First-principles data

formula & symmetry & system & functional & remark & volume [Å³/atom] & measured \\
\hline
Li3SbTe3S & R3m & - & DFT (PBEsol) & - & 33.0 & - \\
Ba2HfZrO6 & Fm-3m & (001) plane strained biaxially by -1% & PET-OMat-S (machine-learned potential) & - & 14.8 & - \\
PbSi2C3 & P3m1 & - & r2SCAN meta-GGA & - & 12.8 & - \\
CuPt-ordered In0.5Ga0.5P & - & - & GFN1-xTB (tight binding) & - & 24.1 & - \\
PtNiGe & Pm & - & PET-OMat-S (machine-learned potential) & - & 14.4 & - \\
NaCl-type indium(II) telluride & - & pressurized to 2 GPa & LAK & - & 31.0 & InTe (Fm-3m) at ambient pressure: volume = 29.22 Å³/atom (diffraction) \\
Ag5Pb2O6 & P-31m & -3.6% uniaxial strain parallel to [0001] & vdW-DF-C09 & - & 15.2 & unstrained Ag5Pb2O6 (P-31m): volume = 15.03 Å³/atom (diffraction) \\
FeMn2 & P-3m1 & - & DFT (PBE) & doubtful & 10.6 & - \\
Zr2TaMoC4 & C2/m & -3% biaxial strain in the (100) plane & PET-OMat-S (machine-learned potential) & - & 11.3 & - \\
Ag3Cu4Al5 & Cmm2 & pressurized to 20 GPa & DFT (PBEsol) & - & 13.0 & - \\
HfSi2O6 & C222 & - & RPBE & - & 17.5 & - \\
CsNiCl3 (caesium nickel chloride) & P63/mmc & - & PBEsol+U & - & 25.7 & volume = 25.93 Å³/atom (100 K, diffraction) \\
IrNiGeSi & Pmn21 & - & DFT (PBEsol) & - & 13.7 & - \\
MgCd5Te6 & P3m1 & - & revPBE & - & 37.7 & - \\
Se (elemental selenium) & Pm-3m & relaxed from Pm-3m & r2SCAN+D4 & - & 22.0 & Se (P21/c): volume = 28.47 Å³/atom (173 K, diffraction) \\
LiTaO3 (lithium metatantalate) & Cmcm & - & DFT (PBEsol) & - & 14.0 & LiTaO3 (R3c): volume = 10.56 Å³/atom (diffraction) \\
rock-salt thallium monobromide & Fm-3m & -1.2% uniaxial strain parallel to [001] & PET-OMAD-S (machine-learned potential) & - & 34.9 & unstrained TlBr (Pm-3m): volume = 31.52 Å³/atom (diffraction) \\
HfSiC2 & P63mc & +1.6% biaxial strain in the (0001) plane & SevenNet-0 (machine-learned potential) & - & 13.0 & - \\
KLiNb2O6 & R32 & - & DFT (PBEsol) & - & 11.9 & - \\
CoCr2O4 & F-43m & -1.5% biaxial strain in the (111) plane & PET-OMat-S (machine-learned potential) & - & 10.7 & unstrained CoCr2O4 (Fd-3m): volume = 10.34 Å³/atom (diffraction) \\
YInAlN3 & I4mm & - & SevenNet-0+D3(BJ) (machine-learned potential) & - & 12.1 & - \\
MnPtTe2 & P-3m1 & - & DFT (PBE) & - & 22.1 & - \\
ordered Si0.5Ge0.5 & P3m1 & - & DFT-LDA & - & 20.6 & - \\
ordered Zr0.5Ti0.5Si & Pmn21 & - & DFT (PBEsol) & - & 15.9 & - \\